Calculated properties

At the WC level, L12 FeNi₃ in Pm-3m (at p = 5 GPa) shows a DOS within ~0.2 eV of E_F of 0.697 states/eV per atom, an average electron speed at the Fermi level of 3.137 10⁵ m/s, a spin polarization P close to the Fermi level of -56.51 % and a largest single-site spin moment (m_max) of 2.871 μ_B. When FeNi3 (Cu3Au type (L1_2), Pm-3m) at ambient pressure is measured, the ordered moment is 2.97 μB (for Fe, 298 K, neutron diffraction and magnetization).
At the SevenNet-l3i5 (machine-learned potential) level, a two-dimensional structure of NaSbSeTe (uniaxial Δa/a_0 = +1.2%, with a the shortest lattice vector) shows an E(ε) − E(0) of 0.456 meV/atom and a σ_2D (uniaxial, tensile positive) of 0.520 N/m.
At the DFT-PBE level, CsKNO8Cl in I-4m2 shows a crystal density of 2.754 g/cm³, a mean nearest-neighbour distance of 1.704 Å, an a-axis lattice constant of 5.420 Å, a length of lattice vector c of 14.35 Å and an average distance from the Cl site to its 4 nearest neighbors of 1.462 Å.
At the PBE+D3(BJ) level, platinum sulfide (PtS₂) in P-3m1 (+3% [1-100] uniaxial strain) shows an average Poisson strain of -1.185 %.
According to MACE-MPA-0 (machine-learned potential), Li2InPb in Fm-3m has a polycrystalline shear modulus in the Voigt-Reuss-Hill approximation of 16.28 GPa, an E_VRH of 41.19 GPa, a stiffness matrix element C11 of 41.07 GPa, a stiffness matrix element C12 of 23.22 GPa, a stiffness matrix element C44 of 24.34 GPa and a polycrystalline Poisson's ratio ν (Hill average) of 0.265.
According to DFT-r2SCAN, wurtzite ZnSe in P63mc has a volume per atom of 23 Å³ per atom. In the lab, it shows a volume of 22.39 Å³/atom (diffraction).
At the DFT-r2SCAN level, Mg3CdZn2Te6 in Pm shows an average distance from the Te site to its 4 nearest neighbors of 2.757 Å.
At the DFT-PBEsol level, gold copper mercury silicide (AuCuHg₂Si₂) in F222 (at p = 15 GPa) shows a first-shell Au bond distance (max.) of 2.730 Å and a (V − V_0)/V_0 of -10.19 %.
At the DFT-PBE level, Pb₂MgS₂Se in Immm (-2.4% equibiaxial strain in (001)) shows an E(ε) − E(0) of 9.598 meV/atom and a mean in-plane stress σ_∥ (positive = tensile) of -2.608 GPa.
According to DFT-HSE06, Ga₂In₄P₃As₃ in Cm has a theoretical minimum vertical band gap of 1.260 eV.
At the DFT (LDA) level, Co₂CCl₂ in P-3m1 shows a theoretical band gap E_g of 0.0 eV.
At the MACE-MPA-0 (machine-learned potential) level, ZrZn₄P₂As₂ in P4/mmm shows a heat of formation of -0.3 eV/atom.
At the DFT-r2SCAN level, LiAlSi in P4/nmm shows a theoretical band gap E_g of 0.0 eV.
According to DFT-r2SCAN, Si4C3Ge in Amm2 (+2% uniaxial strain along [001]) has a first-shell Ge bond distance (max.) of 2.234 Å and an average Poisson strain of -0.485 %.
At the HSE06@PBE level, Ag2PbGeSe4 in Ama2 (on the lattice of Ag2PbGeS4) shows a theoretical band gap E_g of 1.2 eV.
At the HSE06@PBE level, AlBNP in P-6m2 (on the lattice of GaBNP) shows a theoretical band gap E_g of 1.3 eV.